| crystal | space group | case | experimental value | functional | remark | result |
|---|---|---|---|---|---|---|
| shirokshinite (KNaMg2Si4O10F2) | - | - | volume = 12.02 Å³/atom (diffraction) | r2SCAN | - | average volume per atom 12.1 Å³ per atom |
| BaCaGa4O8 (barium calcium gallium oxide) | Imm2 | - | - | r2SCAN+rVV10 | - | shear modulus G 46 GPa; tensile modulus 118 GPa |
| Tb2Zn2Ga3 intermetallic | Cmcm | (100) surface | - | r2SCAN | - | E_vac − E_F 3.73 eV |
| YMnIr | Imma | (101) surface | - | r2SCAN | - | surface energy σ 1.70 J/m^2 |
| V3CrIr4 | P4/mmm | (101) surface | - | r2SCAN | - | surface energy σ 2.86 J/m^2 |
| perovskite neodymium chromite | - | - | - | r2SCAN+U+rVV10 | 4f moments left out | magnetization M 0.00 μ_B/atom |
| LiGe3SbTe5 (10-17) surface | R3m | - | - | r2SCAN | perhaps lowered by a distortion | surface energy σ 0.24 J/m^2 |
| Mg3ZnO4 (magnesium zinc oxide) | Pm-3m | - | - | HSE06 | - | calculated smallest direct gap 5.33 eV |
| In2SiTe6 | C2/c | - | - | derived from a search for surface states (r2SCAN+rVV10) | may differ on a face or cut of like energy | fraction of the bulk semilocal band gap retained at the surface 100 % |
| orthorhombic perovskite CaVO3 (120) surface | - | - | - | r2SCAN+U+rVV10 | - | E_vac − E_F 4.36 eV |
| Pt3Zn2 intermetallic | P-3m1 | - | - | r2SCAN | - | magnetization M 0.00 μ_B/atom |
| gittinsite (CaZrSi2O7) | - | - | density = 3.624 g/cm³ (gittinsite, calculated from cell, X-ray) | PBEsol | - | calculated density 3.65 g/cm³; decomposition energy (negative if stable) 12 meV atom⁻¹ |
| MnAu3(BrO3)6 | P-1 | - | - | r2SCAN | the magnetic order is undecided | largest local moment 3.32 Bohr magnetons; magnetization 0.10 T; E(lowest non-FM order) − E(FM) 0.0 meV per magnetic atom |
| defect chalcopyrite cadmium aluminum selenide | I-4 | - | band gap = 3.08 eV (13 K, optical energy gap) | HSE06 | - | calculated smallest direct gap 3.14 eV; calculated band gap with SOC 3.00 eV |
| ytterbium(II) bromide | Pbca | - | - | r2SCAN | - | ε_∞ (r2SCAN) 4.05 |
| Mg4ZrN4 | P-1 | interstitial F | - | r2SCAN | with the framework broken | binding energy of a single interstitial F atom 5.00 eV |
| Li5AlSi2O8 | Pc | - | - | r2SCAN+rVV10 | - | calculated density 2.65 g/cm³; decomposition energy (negative if stable) 12 meV atom⁻¹; cohesive energy (E_coh) 5.58 eV/atom |
| K3YSi2O7 | P63/mmc | neutral oxygen vacancy defect, O-rich limit | - | r2SCAN | - | ΔE_f 6.15 eV |
| CdInBr3 (cadmium indium bromide) | Pnma | - | - | HSE06 | - | calculated smallest direct gap 2.91 eV |
| RuRh16Pt7 intermetallic | Cm | (20-3) surface | - | r2SCAN | - | surface energy σ 2.53 J/m^2 |
| Ta3Fe8Al intermetallic | P3m1 | - | - | r2SCAN | - | shear modulus G 97 GPa; tensile modulus 247 GPa |
| ZrTa2N | P4/nmm | (001) surface | - | r2SCAN | - | surface energy σ 1.90 J/m^2 |
| Cd4ZnO5 | R3m | interstitial K | - | r2SCAN | - | ΔV_rel(K_i) 25.0 Å3; net cell magnetic moment change ΔM for one added K atom 0.00 Bohr magnetons |
| YHf2B6 (yttrium hafnium boride) | P6/mmm | - | - | r2SCAN | - | average volume per atom 10.6 Å³ per atom |